Formula  Symmetry  System  Functional  Remark  Result  expt.
Ba2LaFe3O9  P-3m1  at 2.5 GPa  DFT-LDA  -  lattice parameter a 5.402 Å; c lattice constant 6.585 Å; mass density 7.234 g/cm³; nearest-neighbor distance averaged over all atoms 2.058 Å; minimum first-shell distance around O 1.901 Å; longest O–neighbour distance in the first coordination sphere 1.917 Å  -
Nb₄BPSe₂  P-3m1, trigonal  -  DFT (PBE)  -  ΔEf -0.7 eV per atom  -
Bi₃MnO₆  P31c, trigonal  -  PBE+U  -  volume per atom 16 Å3/atom  -
CoNiCuAl  F-43m, cubic  -  r2SCAN meta-GGA  not the ground state; doubtful  volume per atom 12 Å3/atom  -
Cu₂GaAlO₄  Pnnm, orthorhombic  -4.5% biaxial strain in the (001) plane, other dimensions held  TASK  -  electron effective mass m* 0.71 m_0  -
D022 NbPd3  I4/mmm  +1.2% biaxial strain in the (100) plane  r2SCAN meta-GGA  -  volume per atom 15 Å3/atom  unstrained NbPd3 (I4/mmm): volume = 14.90 Å³/atom (diffraction)
c-ZrO₂  -  at 6 GPa  r2SCAN meta-GGA  -  minimum optical phonon frequency ω_min at the Γ point (imaginary modes negative) 269.2 1/cm  -
WSSe  P-6m2, hexagonal  +2.4% biaxial strain in the (0001) plane  PET-MAD-S 1.6+D3(BJ) (machine-learned potential)  -  E(ε) − E(0) 18.76 meV/atom; average in-plane stress (tensile positive) 6.252 GPa  -
CdHgS₂  Cm, monoclinic  +1% uniaxial strain along [100]  r2SCAN meta-GGA  -  volume per atom 26 Å3/atom  -
Ta₄Ru₂C₃N₃  P-62m, hexagonal  on the lattice of Ta4Nb2C3N3  WC  doubtful  mean density of states in a window of roughly ±0.4 eV centred on EF 0.562 states/eV per atom  -
TaSbS₅  I4mm, tetragonal  -  SevenNet-0 (machine-learned potential)  doubtful: it relaxed to a cell whose proportions differ from the given one's by over 8%  volume per atom 38 Å3/atom  -
Fe₉PtSn₂  Cmmm, orthorhombic  +3.6% uniaxial strain along [100], other dimensions held  MACE-MPA-0 (machine-learned potential)  -  E(ε) − E(0) 12.60 meV/atom; longitudinal stress in uniaxial tension (+) or compression (−) 7.789 GPa  -